## Ga3SmK3B12S12I in P6_322
hybrid DFT (HSE06) results
lattice constant a: 12.956 Å
lattice constant c: 9.337 Å
observed: a = 12.921, c = 9.318 Å (293 K, diffraction)

## Al4BaSe7 in Pc, at the r2SCAN+rVV10 geometry
DD-RSH-CAM with spin-orbit coupling results
computed band gap: 3.87 eV

## In2EuAs2 in P6_3/mmc
revPBE results
longitudinal speed of sound: 3.50 km/s
transverse speed of sound: 2.05 km/s
Debye temperature: 219 K

## bismuthyl iodate in Pca2_1, at the r2SCAN+rVV10 geometry
HISS results
computed least direct gap: 4.40 eV

## strontium dioxide in I4/mmm
AM05 results
computed least direct gap: 2.85 eV

## tongbaite (trichromium dicarbide)
optB88-vdW results
elastic constant C33: 490 GPa
elastic constant C44: 223 GPa
elastic constant C66: 233 GPa

## fluorite-type Ga2Au
AM05 results
isotropic shear modulus: 19.3 GPa
isotropic Young's modulus: 54.0 GPa
isotropic Poisson's ratio: 0.397
elastic constant C11: 104 GPa
elastic constant C12: 79.7 GPa
elastic constant C13: 79.7 GPa

## TlSe-type thallium indium selenide
revPBE+D3 results
computed band gap: 0.58 eV
observed: band gap 1.2 eV (indirect)

## wolframite-type manganese(II) molybdate
HSEsol results
volume: 11.1 Å³ per atom
observed: MnMoO4 (C2/m): volume 14.23 Å³/atom (diffraction)

## Mn2CaO4 marokite
PBE+U results
volume: 11.4 Å³ per atom
observed: volume 10.89 Å³/atom (293 K, diffraction)

## tetragonal tungsten monoboride
rev-vdW-DF2 results
elastic constant C33: 584 GPa
elastic constant C44: 224 GPa
elastic constant C66: 253 GPa

## rutile NiF2 in P42/mnm
vdW-DF2 results
elastic constant C33: 190 GPa
elastic constant C44: 37.7 GPa
elastic constant C66: 83.7 GPa
observed: C33 220.8 GPa (300 K, ultrasonic pulse superposition), C44 46.5 GPa (300 K, ultrasonic pulse superposition), C66 99.4 GPa (300 K, ultrasonic pulse superposition)

## lithium trihydrogen selenite in Pc
r²SCAN0 results
computed band gap: 7.04 eV
observed: optical gap 4.9 eV (single crystal, 293 K, optical absorption edge)

## titanium(II) bromide in P-3m1
rVV10 results
spin moment of Ti: 1.36 μB

## orthorhombic copper metagermanate
PBE+D3 results
remark: of the electrons alone, at long wavelengths
refractive index: 2.38
birefringence: 0.750

## Sr4V2O4(Se2O5)(SeO3)4 in Fdd2, on the r2SCAN structure
DD-RSH-CAM with spin-orbit coupling results
computed least direct gap: 5.95 eV
observed: band gap 2.66 eV (powder, UV-vis diffuse reflectance)

## cerium tetraboride in P4/mbm
DFT-PBE results
formation energy: -0.62 eV per atom

## Y3Ga5O12 in Ia-3d, on the r2SCAN structure
PBE0 results
computed least direct gap: 6.07 eV
observed: optical gap 5.93 eV (8 K, host exciton peak)

## spinel zinc manganese oxide
PBE0 results
formation energy: -1.87 eV per atom
observed: formation enthalpy -1337 kJ/mol, or -1.9796 eV/atom (hetaerolite, 298.15 K)

## barite-type plumbous sulfate
HSE06, corrected for spin-orbit coupling results
computed least direct gap: 5.22 eV

## orthorhombic lithium copper vanadate
PBE0 results
remark: of the electrons alone, at long wavelengths
refractive index: 2.03
birefringence: 0.213

## AlB2-type ScB2 in P6/mmm
AM05 results
volume: 9.8 Å³ per atom
observed: volume 10.08 Å³/atom (diffraction)

## orthorhombic cesium sulphate
B3LYP results
computed band gap: 6.90 eV

## calcium aluminum silicon nitride in Cc, structure from r2SCAN relaxation
GLLB-SC results
computed least direct gap: 6.31 eV
observed: CaAlSiN3 (orthorhombic, Cmc21): band gap 4.91 eV